MgCd3Pd6Si2 (magnesium cadmium palladium silicide) in R3m, no. 160 | BEEF-vdW | mean atomic volume 17.1 Å3/atom
Nb2Mo3 in R-3m | r2SCAN+SOC | mean atomic volume 16.5 Å3/atom
ordered AgTe0.5S1.5 in Cc, no. 9 | PET-OMAD-S (machine-learned potential) | mean atomic volume 22.2 Å3/atom [lab value: volume = 22.90 Å³/atom (diffraction)]
chalcopyrite CdGeAs2 | hybrid DFT (HSE06) | mean atomic volume 25.3 Å3/atom